| Formula | Space group | System | Theory | Remark | Result | experiment |
|---|---|---|---|---|---|---|
| GeHfN2O | Cm | - | DD-r2SCANH | - | calculated energy gap 4.61 eV | - |
| ScZrGe | P4/nmm | - | DFT (r2SCAN) | - | intrinsic resistivity at 300 K 46.4 μΩ-cm | - |
| PtSnSe4 | C2/m | - | rVV10 | - | cell volume per atom 24.6 Å3/atom | - |
| NaInS2 | R3m | - | PET-MAD-S 1.6 (machine-learned potential) | - | bulk modulus B 51 GPa | - |
| ordered Ta0.5Nb0.5Mo4 | Cmmm | under biaxial strain of +1% in the (001) plane | DFT (r2SCAN) | doubtful | DOS within ~0.2 eV of E_F 0.457 states/eV per atom | - |
| Ti3Pt3SnSi2 | Imm2 | - | PET-OMat-S (machine-learned potential) | - | bulk modulus B 153 GPa | - |
| Fe5NiGa2 | I4/mmm | - | hybrid DFT (HSE06) | without LO-TO splitting | highest optical phonon frequency at Γ 285 1/cm | - |
| CsGeSbBr6 | P312 | - | MACE-MPA-0 (machine-learned potential) | - | enthalpy of formation -1.06 eV/atom | - |
| Hf4N | Cmmm | with the lattice vectors of Ti4N | DFT (r2SCAN) | - | mean nearest-neighbour (NN) spacing 2.086 Å; mean distance between the Hf site and its first-shell neighbors 2.100 Å | - |
| MoOCl4 | I4 | - | r2SCAN+rVV10 | - | calculated energy gap 1.46 eV | - |
| HfCoGe2 | P4/nmm | under biaxial strain of +3% in the (110) plane | hybrid DFT (HSE06) | - | cell volume per atom 16.3 Å3/atom | - |
| GaB2N2As | P3m1 | - | rVV10 | - | cell volume per atom 12.1 Å3/atom | - |
| K2PdS3 | C2/m | - | DFT-PBEsol | doubtful | mean electronic dielectric constant ε_∞ 9.410; static refractive index n(0) averaged over directions 3.068 | - |
| Mo2Cr3Fe | R-3m | under uniaxial strain of +1.5% in the [11-20] direction | hybrid DFT (HSE06) | - | cell volume per atom 12.4 Å3/atom | - |
| MgRh2Ga | Fm-3m | - | DFT-PBEsol | - | DOS within ~0.2 eV of E_F 0.292 states/eV per atom; average v_F 7.730 10⁵ m/s; polycrystalline shear modulus in the Voigt-Reuss-Hill approximation 91.88 GPa; Young's modulus E in the Hill approximation 234.9 GPa; C11 281.9 GPa; C12 123.6 GPa | - |
| ordered Ga0.25Al0.75P0.25As0.75 | Cm | - | DFT (r2SCAN) | - | average of the 4 shortest interatomic distances from the As site 2.450 Å | - |
| Cd2HgS3 | P6_3mc | - | DFT-PBEsol | - | cell volume per atom 24.9 Å3/atom | - |
| Ba2LaAuO6 | Fm-3m | - | PET-MAD-S 1.6+D3(BJ) (machine-learned potential) | - | polycrystalline shear modulus in the Voigt-Reuss-Hill approximation 47.83 GPa; Young's modulus E in the Hill approximation 126.5 GPa; C11 261.1 GPa; C12 47.32 GPa; C44 26.00 GPa; ν (Hill average) 0.322 | - |
| ordered YClI1.5Br0.5 | P1 | - | HLE16 | doubtful | hole effective mass (harmonic mean over directions) 2.127 m0 | - |
| LaPt2Cu2 | P4/mmm | - | DFT (r2SCAN) | - | enthalpy of formation -0.67 eV/atom | - |
| Pb2CuZnO4 | P4/mmm | - | PBEsol+DMFT | - | largest screened d-shell local moment in the paramagnetic phase 0.792 Bohr magnetons; max. d-shell μ_inst 0.919 Bohr magnetons | - |
| BiBr3 | C2/m | under biaxial strain of -0.5% in the (001) plane | r2SCAN+rVV10 | - | energy relative to the unstrained structure 0.165 meV atom⁻¹; half-trace of the in-plane stress tensor (compression negative) -0.150 GPa | - |
| RbCu3TeSe | P3m1 | - | DFT (LDA) | - | cell volume per atom 26.5 Å3/atom | - |
| Ta2V | P4/nmm | with the lattice vectors of Ta2Mo | DFT (r2SCAN) | - | DOS within ~0.2 eV of E_F 1.445 states/eV per atom | - |
| Ni4Au | R-3m | - | PBEsol+DMFT | - | largest screened d-shell local moment in the paramagnetic phase 0.411 Bohr magnetons; max. d-shell μ_inst 1.043 Bohr magnetons; quasiparticle mass enhancement 1/Z 2.745 | - |
| MgZnO2 | Pmmn | +1.5% biaxial strain in the (100) plane, other dimensions held | rigid-ion Morse (force field) | - | energy relative to the unstrained structure 5.344 meV atom⁻¹; half-trace of the in-plane stress tensor (compression negative) 5.915 GPa | - |
| Y2Ni2Te | P-6m2 | under biaxial strain of -2% in the (0001) plane | DFT-PBEsol | - | DOS within ~0.2 eV of E_F 1.110 states/eV per atom; energy relative to the unstrained structure 7.114 meV atom⁻¹; half-trace of the in-plane stress tensor (compression negative) -2.780 GPa | - |
| InN | F-43m | under biaxial strain of -2.4% in the (001) plane | DFT-PBEsol | - | cell volume per atom 15.2 Å3/atom | unstrained InN (P63mc): volume = 15.39 Å³/atom (diffraction) |
| Cs3Ag2I | P4/mmm | - | DFT (LDA) | doubtful: it relaxed to a cell whose proportions differ from the given one's by over 8% | C44 6.68 GPa; ν (Hill average) 0.257; longitudinal wave speed c_L in a polycrystal 2.144 km s⁻¹; v_t (polycrystal) 1.226 km s⁻¹; θ_D from the mean sound velocity 119.5 K | - |
| HfPtSi | F-43m | under uniaxial strain of -2% in the [001] direction | PBEsol on HSE06 bands + spin-orbit coupling | - | electron mobility averaged over all directions at room temperature 56.95 cm2/V·s; longitudinal electron mobility (parallel to stress, 300 K) 41.47 cm2/V·s; electron mobility μ_e at room temperature averaged over directions normal to the stress axis 64.69 cm2/V·s; orientation-averaged mobility of holes at room temperature 181.8 cm2/V·s; 300 K mobility of holes in the loading direction 200.5 cm2/V·s; average μ_h normal to the stress axis at room temperature 172.4 cm2/V·s | - |
| Ba2Ag2CoO2Se2 | I4/mmm | - | DFT-PBEsol | - | lowest Γ-point phonon frequency excluding acoustic modes (imaginary reported as negative) 50.24 1/cm | - |
| Ca4TeSeF4 | Cmmm | - | hybrid DFT (HSE06) | - | cell volume per atom 18.7 Å3/atom | - |